| formula | space group | case | theory | remark | result | measured |
|---|---|---|---|---|---|---|
| AuZnH2 | P4/mmm | - | PET-OMAD-S (machine-learned potential) | doubtful: it relaxed to a cell whose proportions differ from the given one's by over 8% | cell volume per atom 11.7 Å³ per atom | - |
| Sn2SrCaNb4O12 | I4/mmm | - | DFT-r2SCAN | - | computed bandgap 0.00 eV | - |
| GdPt3Ge | P4/nmm | - | PBE+U | - | cell volume per atom 18.9 Å³ per atom | - |
| BaCdFeH6 | F-43m | - | DFT-r2SCAN | - | cell volume per atom 11.0 Å³ per atom | - |
| La2MnHfO6 | P4/mmm | - | LAK | - | net magnetization 0.43 μB per atom | - |
| LuBi2O4Cl | P4/mmm | - | MACE-MPA-0 (machine-learned potential) | - | Hill-averaged shear modulus G_H 30.93 GPa; polycrystalline Young's modulus (Hill) 80.67 GPa; single-crystal elastic constant C11 155.4 GPa; single-crystal elastic constant C12 85.81 GPa; single-crystal elastic constant C13 31.39 GPa; single-crystal elastic constant C33 76.06 GPa | - |
| gamma-InSe | R3m | - | PBE+D3(BJ) | - | cell volume per atom 29.3 Å³ per atom | - |
| KZnSb | P6_3mc | - | DFT-PBEsol | - | volumetric mass density 3.640 g/cm^3; mean nearest-neighbour (NN) spacing 2.889 Å; a-axis length 4.513 Å; unit-cell parameter c 11.70 Å; mean bond length between the Zn site and its 3 nearest neighbours 2.610 Å | - |
| ZrTiSe2Te2 | P2/m | ε_biax = -2.4% in the (001) plane | DFT (LDA) | - | computed bandgap 0.00 eV | - |
| cubic perovskite BaRuO3 | - | - | AM05 | - | net magnetization 0.21 μB per atom | saturation moment per atom = 0.16 μB (3C cubic perovskite) |
| RhCo2Pt3 | P4/mmm | uniaxial strain ∥ [100]: +1% | optB86b-vdW | - | net magnetization 0.79 μB per atom | - |
| zinc-blende GaSb | F-43m | - | vdW-DF-cx | - | bulk modulus 50 GPa | bulk modulus = 55 GPa (cubic) |